PET-OMat-S (machine-learned potential) predicts that Mn2NiS2Se (P3m1) (+2% biaxial strain in the (11-20) plane, other dimensions held) has an energy relative to the unstrained cell of 5.159 meV/atom and a mean in-plane stress, positive in tension of 2.634 GPa.
PET-OMat-S (machine-learned potential) predicts that ordered MgS0.5Se0.5 (R-3m) (under biaxial strain of +1.2% in the (11-20) plane) has a lowest optical phonon at the zone centre (negative if imaginary) of 118.3 cm⁻¹.
PBE predicts that ordered Hf0.5Zr0.5Se2 (P21/m) has a calculated smallest direct gap of 0.864 eV.
PBEsol gives VMoSe3S (P3m1) (on the lattice of WMoSe3S) a density of states at the Fermi level of 0.218 states/eV per atom, a spin polarisation near the Fermi level of -23.71 % and a largest spin moment on one atom of 1.044 μB.
PBEsol predicts that zirconium disilicide (Fddd) (under biaxial strain of +3% in the (001) plane) has a longest distance from Zr to its first shell of neighbours of 3.051 Å and a strain normal to the (001) plane of -1.071 %.
rev-vdW-DF2 predicts that WCrTe4 (P-6m2) has a density of states within about 0.2 eV of the Fermi level of 0.409 states/eV per atom, a spin polarisation near the Fermi level of 68.23 % and a largest spin moment on one atom of 2.291 μB.
PET-OMAD-S (machine-learned potential) gives KInBr2 (P-3m1) (remark: without LO-TO splitting) a highest zone-center phonon of 128 cm⁻¹.
PET-OMat-S (machine-learned potential) predicts that Hf2Pt2S7Se (Cm) (remark: without LO-TO splitting) has a highest zone-center phonon of 354 cm⁻¹.
LDA gives GeSi2O6 (C222) (+1% biaxial strain in the (100) plane) an electron effective mass of 0.66 electron masses.
PBEsol gives NbTeF2 (P4/mmm) (under biaxial strain of +3.6% in the (001) plane) a lattice constant a of 4.189 Å, a lattice constant c of 5.348 Å, a density of 4.574 g/cm³, a mean distance to the nearest neighbour of 2.239 Å, a shortest distance from Nb to its first shell of neighbours of 2.095 Å and a longest distance from Nb to its first shell of neighbours of 2.095 Å.
LDA predicts that a freestanding sheet of BiInSe2Te has a calculated smallest direct gap of 1.149 eV.
PBE predicts that MnCu3 (Pm-3m) (remark: not the ground state) has a magnetic moment of 1.00 μB per atom.
r²SCAN gives CsSnBrI2 perovskite (P4/mmm) an electron effective mass of 0.09 electron masses.
PET-OMat-S (machine-learned potential) gives InGaNSb (P3m1) (remark: without LO-TO splitting) a highest zone-center phonon of 593 cm⁻¹.
LDA gives InGaSTe (Fmmm) (pressure: 1 GPa) a calculated band gap of 0.00 eV.
PBE predicts that PbGe3S4 (Cm) has an electron effective mass of 0.22 electron masses.
r²SCAN+rVV10 gives Ge3C (C2/m) a density of states within about 0.2 eV of the Fermi level of 0.047 states/eV per atom.
PBEsol predicts that a freestanding sheet of platinum(IV) selenide (-2.4% in-plane uniaxial strain perpendicular to the shortest lattice vector) has an ionization energy of 5.54 eV.
PBE0@PBE predicts that NaLiAs2F12 (R-3m) has a calculated smallest direct gap of 8.078 eV.
r²SCAN predicts that PtAu (R-3m) (-0.8% biaxial strain in the (0001) plane) has a density of states within about 0.2 eV of the Fermi level of 0.488 states/eV per atom and a mean Fermi velocity of 7.405 10⁵ m/s.
optB88-vdW gives Hf2SSeTe2 (P3m1) a calculated band gap of 0.00 eV.
vdW-DF-cx gives Zn6SSe5 (P3m1) a hole mass (harmonic mean over directions) of 0.299 m_e.
MACE-MPA-0 (machine-learned potential) gives CoPd (P-6m2) (+1.5% axial strain along [0001] at fixed cross-section) a lowest optical phonon at the zone centre (negative if imaginary) of 117.6 cm⁻¹.
PBE predicts that InAlPAs (Pmm2) (pressure: 2 GPa) has a lattice constant a of 4.068 Å, a lattice constant b of 4.098 Å, a lattice constant c of 5.786 Å, a density of 4.264 g/cm³, a mean distance to the nearest neighbour of 2.452 Å and a shortest distance from Al to its first shell of neighbours of 2.397 Å.
PBE predicts that Ge2Y2Te5 (P-3m1) (under biaxial strain of +3% in the (0001) plane) has a calculated smallest direct gap of 0.644 eV.
PBE+D3(BJ) gives tetragonal bismuth(III) oxyiodide (P4/nmm) an electron effective mass of 0.27 electron masses.
PET-OMAD-S+D3(BJ) (machine-learned potential) gives beta-cristobalite silicon(IV) oxide (Fd-3m) (under biaxial strain of +1% in the (111) plane) a lowest optical phonon at the zone centre (negative if imaginary) of -72.48 cm⁻¹.
PBEsol predicts that MgZnSi2N4 (P21) (uniaxially strained by +0.8% along [100]) has a lattice constant a of 5.295 Å, a lattice constant b of 5.017 Å, a lattice constant c of 6.328 Å, a density of 3.989 g/cm³, a mean distance to the nearest neighbour of 1.822 Å and a shortest distance from Mg to its first shell of neighbours of 2.056 Å.
revPBE gives Pt3Cd3Sn2 (Pmm2) (remark: doubtful: it includes the strain energy of another functional's geometry) a formation energy of -0.15 eV per atom.
PBE predicts that RbCd4As3 (R-3m) (+1% biaxial strain in the (0001) plane) has a lattice constant a of 4.607 Å, a lattice constant c of 37.35 Å, a density of 5.514 g/cm³, a mean distance to the nearest neighbour of 2.831 Å, a shortest distance from As to its first shell of neighbours of 2.679 Å and a longest distance from As to its first shell of neighbours of 3.221 Å. When unstrained RbCd4As3 (R-3m) is measured, a = 4.475, c = 36.946 Å (200 K, diffraction).
PBE gives manganous sulfide (P63/mmc) a calculated band gap of 0.00 eV.
RPBE gives WMo (R-3m) a formation energy of 0.39 eV per atom.